Computed values

[HSE06] V4O7 [P-1]: volume = 10.1 Å³/atom; vs experiment: volume 9.82 Å³/atom (diffraction)
[r2SCAN] B1 Hf20 Si12 [P2/m, #10]: volume = 17.9 Å³/atom
[r²SCAN+U] Ga1 Li1 Ni2 O4 [Cmmm, #65]: volume = 9.0 Å³/atom
[r²SCAN+rVV10] Co8 Ni1 [I4/mmm, #139]: volume = 10.7 Å³/atom
[r2SCAN] Cd1 Mg2 Te3 [Cc, #9]: volume = 34.2 Å³/atom
[r2SCAN] ordered Sr2NI0.5Br0.5 [R-3m, #166]: volume = 25.8 Å³/atom
[r2SCAN] Ir2O3 [R-3c]: volume = 11.0 Å³/atom
[r²SCAN+rVV10] ordered CdTe0.25Se0.5S0.25 [I-42m, #121]: volume = 28.9 Å³/atom
[r2SCAN] Ca1 H6 La1 Li1 [P3, #143]: volume = 11.2 Å³/atom
[r2SCAN] Ga2 Mg1 Ni3 [P63/mmc, #194]: volume = 12.9 Å³/atom
[HSE06+D3] Ba1 Co1 O4 Si1 [P63, #173]: volume = 14.5 Å³/atom
[HSE06] F3 V1 [R-3c, #167]: volume = 13.5 Å³/atom; vs experiment: volume 12.95 Å³/atom (diffraction)